First-principles data

Compound, Symmetry, System, Functional, Volume per atom [Å³/atom], observed
Cu2HfVO4, P4/mmm, at 16 GPa, PBEsol, 9.4, -
tetragonal perovskite barium metatitanate, -, +1% axial strain in the [001] direction, PBE, 13.4, "unstrained BaTiO3 (P4mm): volume 12.81 Å³/atom (298 K, diffraction)"